Computed values

compound, space group, theory, remark, volume [Å³/atom], experiment
CoPt3Si4, No. 6, r2SCAN, -, 14, -
zinc-blende ZnTe, -, SevenNet-l3i5 (machine-learned potential), -, 30, volume 28.22 Å³/atom (diffraction)
NbWSi4, No. 2, PET-MAD-S 1.6 (machine-learned potential), -, 14, -
TiAlO3, No. 161, MACE-MPA-0 (machine-learned potential), -, 10, -
bcc columbium, -, PBEsol, -, 17, volume 17.98 Å³/atom (diffraction)
Mg4CdO5, No. 166, MACE-MPA-0 (machine-learned potential), -, 10, -
Sc4AlN5, No. 87, PBEsol, -, 11, -
GaTe, R3m, LDA, -, 29, GaTe (C2/m): volume 29.94 Å³/atom (diffraction)
SrCaAsBr, No. 123, PBEsol, -, 28, -
Ba2CuO3, No. 71, PBEsol, -, 17, -
Sc2Ti2O7, C2/m, MACE-MPA-0 (machine-learned potential), -, 14, -
ZrSi2O6, No. 21, PBEsol, -, 17, -
Zr2GeSiO8, No. 6, rigid-ion Morse (force field), -, 11, -
Cd4HgS5, No. 160, Stillinger-Weber (force field), -, 25, -
Hf2ZrSe6, No. 162, r²SCAN+D3(BJ)-ATM, -, 26, -
FePt2Ni, No. 47, PBEsol, -, 13, -
Ti3SiC4, No. 215, PBEsol, -, 12, -
Cd5STe4, No. 8, Stillinger-Weber (force field), -, 32, -
PtGe2 (platinum digermanide), No. 58, PBE, -, 18, volume 17.39 Å³/atom (diffraction)
HgMg2Se3, No. 44, PBEsol, -, 27, -
GeSi2N4, No. 11, PET-OMat-S (machine-learned potential), -, 11, -
Ti2Ga, No. 194, PET-MAD-S 1.6 (machine-learned potential), -, 16, volume 16.15 Å³/atom (diffraction)
SnSi3Ge4, No. 121, GFN1-xTB (tight binding), -, 24, -
PbAs2O6, No. 162, MACE-MPA-0 (machine-learned potential), -, 13, -
SnCSi10, No. 6, PBE, -, 19, -
Zn4Cd4S4Se3Te, No. 6, PET-OMAD-S (machine-learned potential), -, 24, -
Sr2ZrTiO6, Fm-3m, SevenNet-l3i5 (machine-learned potential), -, 13, -
niccolite (nickel monoarsenide), -, PET-OMAD-S (machine-learned potential), -, 14, volume 14.07 Å³/atom (diffraction)
MnFeNi2, No. 47, PBEsol, not the ground state, 11, -
zinc-blende indium monoantimonide, -, r2SCAN, -, 35, volume 34.12 Å³/atom (diffraction)
ZrTiO4 (zirconium titanate), No. 119, PBE, -, 13, -
Ti3CoPt2GeSi2, Amm2, PBEsol, -, 14, -